crystal  space group  method  result  experimental value
Al primary knock-on atom in AlAs strained by +0.5%  -  VASP (LDA)  barrier against return 0.533 eV; pair's relaxation volume -5.12 Å³  -
LaOI  P4/nmm  DD-RSH-CAM with spin-orbit coupling  calculated band gap 5.2 eV  band gap 4.82 eV (powder, diffuse reflectance)
TiBH  R-3m  PBEsol, with faces that a learned potential relaxed and DFT didn't  formation energy of a 5 nm particle, from slabs that a learned potential relaxed and DFT didn't -0.705 eV per atom  -
Co5Ir3P4(111) surface  P-43m  RPBE  adsorption energy of O by RPBE 0.71 eV  -